Computed values

Cs2AgAuTe2 (P-6m2) | PET-MAD-S 1.6 (machine-learned potential) | single-crystal elastic constant C44: 12.45 GPa | Poisson's ratio (Voigt–Reuss–Hill average): 0.268 | aggregate compressional wave velocity VP: 2.677 km s⁻¹ | S-wave velocity of the polycrystalline material: 1.507 km s⁻¹ | Debye temperature from elastic wave velocities: 149.6 K
P2Te2S (R-3m, rhombohedral) | optB88-vdW | average electron effective mass: 0.10 mₑ
Cs2AlH4F (P4/mmm, tetragonal) | RS-DDH | calculated bandgap: 4.10 eV
SrMgAl4 (P6/mmm, hexagonal) | LDA | E_f: -0.16 eV/atom
AuCu (Pm-3m), +2.4% biaxial strain in the (001) plane | PBEsol | volume per atom: 14.2 Å3/atom; vs experiment: unstrained AuCu (P4/mmm): volume = 14.39 Å³/atom (diffraction)
RhIrNi2Al4 (Pmm2, orthorhombic) | PBEsol | E_f: -0.83 eV/atom
Nb4GaC2 (R-3m), +2% uniaxial strain along [11-20] | PBEsol | volume per atom: 14.2 Å3/atom
NbSTe (F-43m, cubic) | mBEEF | volume per atom: 25.1 Å3/atom
ordered BeAl0.5Ga0.5SiP3 (P1, triclinic) | PBEsol (remark: doubtful) | average electron effective mass: 0.33 mₑ
CaZnV2O7 (C2, monoclinic) | r2SCAN+D3(BJ)-ATM | average electron effective mass: 2.23 mₑ
C6H5NO3 (P21/m, monoclinic), P = 1 GPa | r2SCAN+D3(BJ)-ATM | hole eff. mass (directional harmonic avg.): 2.241 mₑ
orthorhombic ZnGeN2 (Pna21), +2% uniaxial strain along [001], other dimensions held | PBEsol+D3(BJ) | calculated bandgap: 1.76 eV; vs experiment: unstrained ZnGeN2 (Pna21): band gap = 3.2 eV (powder, diffuse reflectance at room temperature)
BaAgN (C2/c, monoclinic), +2.4% uniaxial deformation along [010] | r2SCAN | volume per atom: 22.9 Å3/atom
SrTiN2O8 (C2/c) | HSE06 | calculated bandgap: 3.76 eV
Ni3AgSn2Sb (Cm, monoclinic), P = 12 GPa | r2SCAN | volume per atom: 15.8 Å3/atom
C5H4N2O3Se2 (P-1, triclinic), P = 2 GPa | LDA | calculated bandgap: 1.91 eV
Ge6S5 (C2/m, monoclinic) | TM (remark: doubtful: it includes the strain energy of another functional's geometry) | E_f: -0.10 eV/atom
Zr3Ta5N6 (C2/m) | r2SCAN | density of electronic states g(E) within roughly 0.4 eV on either side of the Fermi level: 0.420 states/eV per atom | arithmetic mean of the Voigt and Reuss shear moduli: 121.7 GPa | VRH-averaged elastic modulus E: 318.8 GPa | Poisson's ratio (Voigt–Reuss–Hill average): 0.309 | aggregate compressional wave velocity VP: 6.060 km s⁻¹ | S-wave velocity of the polycrystalline material: 3.183 km s⁻¹
Pt5SnSb (P4/mmm, tetragonal) | rSCAN (remark: doubtful: it includes the strain energy of another functional's geometry) | E_f: -0.34 eV/atom
Mo3PtS7Te (Pm), +2.4% uniaxial strain along [100] | rev-vdW-DF2 (remark: doubtful: the average over energy may be far from the value at the Fermi level itself, and can even change the other way) | density of electronic states g(E) within roughly 0.4 eV on either side of the Fermi level: 0.180 states/eV per atom
Pt4CoAl5 (P4/mmm, tetragonal) | HSE06 | density of electronic states g(E) within roughly 0.2 eV on either side of the Fermi level: 0.259 states/eV per atom | spin polarization near the Fermi level: 2.25 % | maximum atom-resolved spin moment: 1.446 μ_B
Co2AgNi (P4/mmm) | PBEsol+DMFT | calculated bandgap: 0.00 eV
NbV4Rh5 (P4/mmm, tetragonal) | optPBE-vdW | density of electronic states g(E) within roughly 0.2 eV on either side of the Fermi level: 1.091 states/eV per atom
carbon disulphide (CS2) (P42/mnm, tetragonal), under biaxial strain of +0.75% in the (001) plane | PET-OMAD-S+D3(BJ) (machine-learned potential) (remark: doubtful: it relaxed to a cell whose proportions differ from the given one's by over 8%; without LO-TO splitting) | highest phonon wavenumber at q = 0 (without LO–TO splitting): 1514 1/cm; vs experiment: unstrained CS2 (Cmce): highest zone-centre phonon = 1530 cm⁻¹ (ATR infrared)
Ag2ZnAlTe4 (C2) | LDA | density of electronic states g(E) within roughly 0.4 eV on either side of the Fermi level: 0.515 states/eV per atom
ordered Rb2Cd0.5Zn0.5Sn (C2/m, monoclinic) | MACE-MPA-0 (machine-learned potential) | E_f: -0.16 eV/atom
NaCa2Ga4 (Immm, orthorhombic) | MACE-MPA-0 (machine-learned potential) (remark: doubtful: it relaxed to a cell whose proportions differ from the given one's by over 8%) | volume per atom: 23.6 Å3/atom
RbTe (Pbam, orthorhombic) | PBEsol | hole eff. mass (directional harmonic avg.): 0.549 mₑ
BaMnAs2O8 (C2/m, monoclinic) | vdW-DF-cx (remark: doubtful: it includes the strain energy of another functional's geometry) | E_f: -1.71 eV/atom
chalcopyrite silver aluminum diselenide, +1% uniaxial deformation along [001] | MS0 | volume per atom: 24.6 Å3/atom; vs experiment: unstrained AgAlSe2 (I-42d): volume = 23.83 Å³/atom (diffraction)
yttrium orthoniobate (YNbO4) (P-4m2, tetragonal) | PBEsol | volume per atom: 11.3 Å3/atom; vs experiment: YNbO4 (C2/c): volume = 12.22 Å³/atom (diffraction)
C12H12N2Te2 (P-1, triclinic) | HSE06+D3 | calculated bandgap: 2.27 eV